compound & symmetry & experiment & method & volume [Å³/atom] \\
\hline
LiCrGeO4 & P2/m & - & r2SCAN+U & 8.9 \\
Li2NiSi3 & P6_3/mmc & - & DFT (r2SCAN) & 13.2 \\
Ca2PI & R-3m & volume 29.75 Å³/atom (diffraction) & r2SCAN+rVV10 & 29.2 \\
hexagonal Gd2O3 & P-3m1 & Gd2O3 (Ia-3): volume 15.70 Å³/atom (diffraction) & DFT (r2SCAN) & 14.2 \\
MgAl2Cl8 & C2/c & - & r2SCAN+rVV10 & 25.3 \\
WMnB & Pnma & - & DFT (r2SCAN) & 10.6 \\
KZr4Se5 & P6_3/mmc & - & DFT (r2SCAN) & 21.9 \\
CaBe2P2 & P-3m1 & - & r2SCAN+rVV10 & 15.9 \\
Y2Ir2I & P-6m2 & - & DFT-PBE & 27.2 \\
Cs2PdF6 & Fm-3m & volume 20.25 Å³/atom (diffraction) & DFT (r2SCAN) & 20.4 \\
brannerite-type ZnV2O6 & - & ZnV2O6 (C2): volume 11.07 Å³/atom (diffraction) & DFT (r2SCAN) & 11.1 \\
InAlS3 & Pnnm & - & r2SCAN+rVV10 & 22.3 \\
AcPd2Al & Pnma & - & DFT (r2SCAN) & 21.3 \\
VGa4 & Im-3m & - & DFT (r2SCAN) & 19.0 \\
YCBr & C2/m & - & r2SCAN+D4 & 21.8 \\
Hf2Te & C2/m & - & r2SCAN+rVV10 & 23.0 \\